DFT results

With HSE12+SOC, we obtain for cesium hexachlorozirconate (Cs2ZrCl6) (space group P-3m1) (under uniaxial strain of +1% in the [1-100] direction) a mean atomic volume of 33 A^3/atom. When unstrained Cs2ZrCl6 (Fm-3m) is measured, the volume is 31.31 Å³/atom (diffraction). Calculations on CuIn2SbSe2 (space group I-4m2) with HISS yield a m_e* of 0.07 mₑ. With r²SCAN+SOC, we obtain for Ag4Al3 (space group Immm) ((001) in-plane biaxial strain of +1%) a DOS within ~0.2 eV of E_F of 0.253 states/eV per atom. Calculations on Ca3ZnO4 (space group Cmmm) (under uniaxial strain of -1.6% in the [001] direction) with HSE yield a computed direct band gap of 4.696 eV.